Crystal, Space group, System, Theory, Remark, Result, observed
ordered HfS1.25Se0.75, Cm, "free-standing 2D crystal, 1L", HSE06@PBE, -, electron affinity 4.7 eV, -
Al4GaAs4Sb, R3m, "neutral gallium on the arsenic site (site 3 of 4), 40-atom simulation cell, with respect to the elemental phases", LDA, doubtful: it includes the strain energy of another functional's geometry, formation energy 2.1 eV, -
CuSbS2, Pnma, -, r2SCAN, -, formation energy -0.3 eV per atom, "formation enthalpy = -126.9 kJ/mol (powder, 298 K, EMF with a Cu+ solid electrolyte)"
CoRuSi2 (100) surface, P21, film thickness 13.7 Å, PBEsol, -, density of states within about 0.2 eV of the Fermi level 0.527 states/eV per atom; spin polarisation near the Fermi level -9.94 %; largest spin moment on one atom 0.558 μB, -
Al2AsSb, P3m1, "(11-20) surface, 8.4 Å film", HSE06@PBE, -, calculated band gap 1.9 eV, -
ScHfZr2N, Cmc21, -, PET-OMat-S (machine-learned potential), -, shear modulus (Hill average) 57.30 GPa; Young's modulus (Hill average) 145.1 GPa; highest zone-centre vibration of the computed cell 557.2 cm⁻¹; energy of mixing from ScZr3N and ScHf3N in the Cmcm structure -5.981 meV/atom; Poisson's ratio (Hill average) 0.266; longitudinal speed of sound in a polycrystal 4.954 km/s, -
Co2Fe (11-20) surface, P-3m1, film thickness 3.7 Å, PET-OMat-S (machine-learned potential), -, surface energy 2.4 J/m², -
La2Hf3CN4, R-3m, -, PET-MAD-S 1.6 (machine-learned potential), -, bulk modulus 187 GPa, -
α-quartz GeO2, P3221, "(10-11) surface, 10.5 Å film", PBE, -, calculated smallest direct gap 1.029 eV, "bulk GeO2 (hexagonal, quartz type, P3121): band gap = 6.6 eV"
ZnCdBe2Te2Se2, Cm, -, r2SCAN, -, mean electron effective mass 0.19 electron masses, -
VNbTa2O10, Pm, -, HSEsol, doubtful: it includes the strain energy of another functional's geometry, energy of mixing from Ta3NbO10 and NbV3O10 in the Pm structure 13.78 meV/atom, -
ordered Si0.5Sn0.5 (11-20) surface, P3m1, H-terminated 8.5 Å slab, LDA, -, ionization potential 4.6 eV, -